First-principles data

We ran full matrix elements in PBEsol, on HSE06's bands on AcAlO3 (Pm-3m) and found that its μe from full e–ph matrix elements is 93 cm²/(V s).
We ran a model fitted to full electron-phonon transport (PBEsol, on bands fitted to HSE06's) on ilmenite-type GeMgO3 and found that its highest direction-averaged hole power factor (PF), modeled by a fit to full matrix elements is 12 μW/(cm K²).
We ran DD-r2SCANH on BF3Mg3O3 (P6_3/m) and found that its theoretical energy gap is 10.58 eV.
When Ga4HgSb4Te (Cm) is calculated with r2SCAN+rVV10, the formation energy from the elements is -0.19 eV/atom.
When NbPdTi2 (Fm-3m) is calculated with r2SCAN+rVV10, the formation energy from the elements is -0.25 eV/atom.
When the (310) surface of Cd3AsCl3 (Pnma) is calculated with r2SCAN+rVV10, the E_surf is 0.46 J m-2.
When the (010) facet of LiO3Sc2 (Cmmm) is calculated with DFT-r2SCAN, the E_surf is 1.06 J m-2.
When Co2Ge (Pnma) is calculated with r2SCAN+DMFT at 600 K with a fixed double counting, paramagnetic, with an assumed rate for phonons (remark: with mostly assumed scattering), the DMFT-calculated specific electrical resistance at 600 K is 106 μΩ-cm.
We ran r2SCANh on wolframite-type NiO4W and found that its theoretical energy gap is 3.57 eV. When it is measured, the band gap is 3.0 eV (monoclinic wolframite, powder, 300 K, optical absorption).
We ran DFT-r2SCAN on K2Ca2Ge2O7 (P-31m) and found that its formation energy from the elements is -2.40 eV/atom.
We ran a calculation of the electrons' pair interaction (RPA screening on LDA's bands) on CNTi2 (R-3m) and found that its Coulomb parameter μ is 0.22.
We ran DFT-r2SCAN on the (021) surface of K2CdO2 (Pbcn) and found that its E_surf is 0.51 J m-2.
When Fe3Mn3O16P4 (P-1) is calculated with DFT-r2SCAN, the mass density is 3.91 g/cm³, the formation energy ΔEcp relative to the most competing phases is 21 meV per atom and the cohesive energy per atom is 5.32 eV/atom.
We ran r2SCAN+U with independent particles and r2SCAN+U's gap, at long wavelengths on AlVO3 (R-3) and found that its long-wavelength birefringence in the independent-particle approximation is 0.184 and its static refractive index in the independent-particle approximation is 2.16.
When GeSi2O6 (C2/c) is calculated with an optimally tuned hybrid (PBE-based, with a spin-orbit correction), the theoretical direct–fundamental bandgap difference (optimally tuned hybrid functional) is 0.10 eV.
When Cu2GeTeS2 (Cc) is calculated with r2SCAN+rVV10, the bulk modulus is 73 GPa.
When Al3Ge2O14SbSr3 (P321) (temperature: 300) is calculated with DFT-PBEsol, the phonon thermal conductivity κph in the best heat-conducting direction at 300 K (Boltzmann transport, PBEsol functional) is 2.53 W/mK, the PBEsol-BTE mean phonon thermal conductivity at 300 K neglecting phonon-isotope scattering is 2.03 W/mK, the τ_4ph⁻¹/τ_tot⁻¹ of heat-carrying modes (300 K, BTE, PBEsol) is 16.0 %, the Λ50 (PBEsol phonon BTE, 300 K) is 8.8 nm, the lattice thermal conductivity along the a axis at 300 K from the Boltzmann transport equation with the PBEsol functional is 1.76 W/mK and the lattice thermal conductivity along the b axis at 300 K from the Boltzmann transport equation with PBEsol is 1.76 W/mK.
When the (100) facet of Co4CuS8 (F-43m) (ISPIN = 1) is calculated with DFT-r2SCAN, the E_surf is 0.48 J m-2.
We ran Eliashberg theory (on r2SCAN's linear response, with PBEsol's spin-orbit correction) on L12 NaPb3 and found that its r2SCAN superconducting coherence length in the clean limit, including any spin-orbit correction is 56 nm, its electron–phonon coupling constant times mean square phonon energy is 50.3 meV² and its logarithmic average phonon frequency ω_log in r2SCAN, including any spin-orbit correction is 5.2 meV.
We ran r2SCAN+rVV10 on CaSb2Te4 (R-3m) and found that its a-axis lattice thermal conductivity at 300 K (r2SCAN, phonon BTE) is 2.68 W/mK, its κph(300 K) parallel to b from the Peierls–Boltzmann equation at the r²SCAN level is 2.68 W/mK, its c-axis phonon thermal conductivity κph at T = 300 K (Boltzmann transport equation, r²SCAN meta-GGA) is 0.87 W/mK, its phonon mean free path at 50% cumulative lattice thermal conductivity at 300 K (BTE, r2SCAN) is 18.6 nm, its r2SCAN-BTE orientationally averaged lattice thermal conductivity at 300 K in the isotopically pure limit is 2.09 W/mK and its four-phonon scattering fraction for heat-carrying modes at 300 K from the Boltzmann transport equation with r2SCAN is 10.4 %.
We ran r2SCAN+rVV10 on vacancy-ordered double perovskite Cl6Cs2Ti and found that its mass density is 3.34 g/cm³, its formation energy ΔEcp relative to the most competing phases is -73 meV per atom and its cohesive energy per atom is 3.83 eV/atom. Experiment gives it a density of 3.28 g/cm³ (298 K).
When Fe6Ge6Zr (P6/mmm) (gap: HSE06) is calculated with Meep, on r2SCAN, the two-pitch best-focus delta of the mask is 7.5 nm and the dense L/S contrast of the mask is 92.7 %.
When O3Sn2 (P2_1/c) is calculated with HSEsol, the theoretical Eg^dir is 2.74 eV, the mass density is 6.47 g/cm³ and the formation energy ΔEcp relative to the most competing phases is 22 meV per atom.
When Cs4P2Se9 (C2/c) is calculated with r2SCAN+rVV10, the rigidity modulus is 7 GPa and the Young's modulus of elasticity is 18 GPa.